Computed values

Compound; Space group; System; Method; Remark; Result; expt.
NbS2Se2W; P3m1, #156; +1.6% biaxial strain in the (0001) plane; PBE+D3(BJ); -; cell volume per atom 19.8 Å3/atom; -
anatase TiO2; I41/amd; -; PBE; -; cell volume per atom 11.7 Å3/atom; volume 11.36 Å³/atom (diffraction)
cubic barium lead oxide; -; -; PBEsol; -; heat of formation -1.79 eV per atom; -
elemental manganese; Fm-3m, #225; -; SevenNet-l3i5 (machine-learned potential); -; K0 274 GPa; Mn (cubic, I-43m): bulk modulus 125 GPa (293 K, adiabatic)
trigermanium tetranitride; I-43d, #220; -; PBE; -; cell volume per atom 11.8 Å3/atom; -
AlAs4GaIn2; Pmm2, #25; +2.4% shear strain between [100] and [001]; PBEsol; doubtful: the gap is so narrow that the bands may be crossed or inverted; calculated bandgap 0.08 eV; -
In3P2As; C2221; -; GFN1-xTB (tight binding); -; "polycrystalline shear modulus in the Voigt-Reuss-Hill approximation 21.20 GPa; Young's modulus E in the Hill approximation 57.12 GPa; ω_max(Γ) of the simulation cell 339.7 cm^-1; ΔE relative to the I-4m2 configuration -4.372 meV/atom"; -
Ni10SrZr; P6/mmm, #191; -; PBEsol; doubtful: it includes the strain energy of another functional's geometry; heat of formation -0.09 eV per atom; -